PW91 gives fcc Ir (Fm$\bar{3}$m, No. 225) a V/N of 14.6 A^3/atom. In the lab, it shows a volume of 14.15 Å³/atom (diffraction). r2SCAN+rVV10 gives tetragonal TiCd (P4/nmm, No. 129) a DOS near E$_F$ (about ±0.4 eV) of 0.603 states/eV per atom. DFT-PBEsol gives cubic AgSe$_3$ (Im$\bar{3}$m, No. 229) a V/N of 21.2 A^3/atom. DFT (LDA) gives zinc-blende InAs (F-43m) a V/N of 27.3 A^3/atom. Measurements on it find a volume of 27.79 Å³/atom (diffraction). DFT-r2SCAN predicts that the (11-20) surface of wurtzite SiGe (P63mc) (9.9 Å film, hydrogen-capped) has an ionisation energy of 4.73 eV. LAK predicts that a (001) slab of diamond cubic Si (Fd$\bar{3}$m, No. 227) (9.6 Å film with H-terminated surfaces) has an E$_{vac}$ − E$_{CBM}$ of 3.51 eV. WC predicts that zirconium replacing hafnium in tetragonal HfTa$_2$C$_3$ (I4/mmm, No. 139) (1/5 substitution) (remark: doubtful: it includes the strain energy of another functional's geometry) has a substitutional energy of 0.24 eV. DFT-r2SCAN predicts that monoclinic MgTiO$_3$ (C2/m, No. 12) has a hole effective mass m$_h$* harmonically averaged over directions of 2.294 m₀.